First-principles data

formula & experiment & method & V/N [Å³ per atom] \\
\hline
pyrope (Al$_{2}$Mg$_{3}$Si$_{3}$O$_{12}$) & volume 9.39 Å³/atom (300 K, diffraction) & LAK & 9.4 \\